hexagonal SrAg2Al3 (space group P6/mmm)
functional: DFT-r2SCAN
volume per atom: 20.2 Å^3/atom

BaB2GeO6 (space group R-3), -0.75% uniaxial strain along [0001]
functional: DFT (LDA)
calculated direct gap E_g,dir: 4.300 eV

triclinic CuAgIn2S2Se2 (space group P1)
functional: AM05
remark: doubtful: it includes the strain energy of another functional's geometry
enthalpy of formation: -0.40 eV atom⁻¹

hexagonal Ti4Ga3 (space group P6/mmm)
functional: rMS-RPBEl
volume per atom: 15.8 Å^3/atom

SrSn3Te3Se (space group Amm2)
functional: DFT-PBEsol
min. optical phonon freq. at Γ (imag. as negative): -53.30 cm^-1

TaP (space group I41md), +1.6% biaxial strain in the (001) plane
functional: MACE-MPA-0 (machine-learned potential)
remark: without LO-TO splitting
ω_max(Γ): 329 cm^-1
experiment: unstrained TaP (I41md): highest zone-centre phonon 411 cm⁻¹ (single crystal, Raman at room temperature)

defect chalcopyrite zinc gallium telluride (space group I-4)
functional: DFT-PBEsol
Voigt–Reuss–Hill shear modulus: 21.56 GPa
aggregate Young's modulus Y (VRH): 53.60 GPa
C11: 52.55 GPa
C12: 23.98 GPa
C13: 26.24 GPa
C33: 55.09 GPa

tetragonal Mg3Cu2Tl (space group P4/mmm)
functional: DFT-HSE06
min. optical phonon freq. at Γ (imag. as negative): 50.24 cm^-1

rhombohedral Pb3MgSe2Te2 (space group R3m), at the lattice parameters of Pb3CdSe2Te2
functional: DFT (LDA)
calculated direct gap E_g,dir: 0.480 eV

tetragonal TaNi2Cu (space group I4/mmm)
functional: DFT-PBEsol
electron-phonon resistivity at 300 K: 46.3 μΩ cm

tetragonal Ti2W (space group I4/mmm), (001)-plane biaxial strain: -3%
functional: SevenNet-0 (machine-learned potential)
volume per atom: 15.8 Å^3/atom

Ni3Sn (space group P63/mmc)
functional: PET-OMAD-S (machine-learned potential)
volume per atom: 12.4 Å^3/atom
experiment: volume 12.89 Å³/atom (diffraction)

tetragonal zinc telluride (space group P4_2/mnm)
functional: DFT-PBEsol
remark: doubtful: two programs disagree under PBEsol
min. optical phonon freq. at Γ (imag. as negative): 11.39 cm^-1

MgHgPb2As3P (space group P1)
functional: DFT-PBEsol
min. optical phonon freq. at Γ (imag. as negative): 30.98 cm^-1

cubic ordered Ta0.5Nb0.5V2 (space group F-43m)
functional: DFT-r2SCAN
min. optical phonon freq. at Γ (imag. as negative): 162.2 cm^-1

cubic La6LuScO2 (space group Fm-3m)
functional: DFT-PBEsol
enthalpy of formation: -1.18 eV atom⁻¹

monoclinic BaSrScNbO6 (space group Cm)
functional: TASK
calculated E_g: 3.93 eV

Ta3CrMo2 (space group P4/mmm)
functional: DFT (LDA)
enthalpy of formation: -0.11 eV atom⁻¹

cubic sodium selenoantimonate
functional: ωB97X
calculated E_g: 6.71 eV

niobium gallium carbide MAX phase
functional: DFT-r2SCAN
volume per atom: 14.4 Å^3/atom

RuPSe (space group P21/c)
functional: rev-vdW-DF2
remark: without LO-TO splitting
ω_max(Γ): 381 cm^-1

monoclinic LaNiAl (space group C2/m)
functional: MS-PBEl
electronic DOS in a window of about ±0.2 eV centered on the Fermi energy: 0.485 states/eV per atom

Ga4P2AsSb (space group P3m1)
functional: HSE12
calculated E_g: 0.52 eV

orthorhombic ordered K0.5Na0.5CaClBr2 (space group Amm2)
functional: DFT-r2SCAN
directionally averaged hole effective mass (harmonic mean): 1.456 m_0
highest Γ-point phonon frequency of the simulation cell: 236.6 cm^-1
mixing energy relative to KCaClBr2 and NaCaClBr2 in the Cmcm structure: 2.669 meV per atom

tetragonal HfPt2B2 (space group I4/mmm)
functional: r2SCAN+rVV10
enthalpy of formation: -0.61 eV atom⁻¹

cubic KYRuH6 (space group F-43m)
functional: DFT-PBEsol
K_0: 63 GPa

Li6OTe2 (space group Fm-3m)
functional: DFT-PBEsol
static dielectric constant: 16.4

tetragonal FrK2TaO4 (space group I-42m)
functional: DFT (LDA)
calculated E_g: 3.61 eV

Cu3Si (space group P4/mmm)
functional: DFT (LDA)
volume per atom: 11.4 Å^3/atom

tetragonal CaPt2GaSi (space group I4mm)
functional: AM05
electronic DOS in a window of about ±0.2 eV centered on the Fermi energy: 0.494 states/eV per atom

1T-tin diselenide (space group P-3m1)
functional: HSE06+D3
calculated direct gap E_g,dir: 1.929 eV
experiment: smallest direct gap 1.62 eV (optical measurement)

cubic LaPdSb (space group F-43m)
functional: DFT-r2SCAN
electron effective mass m*: 0.49 m_0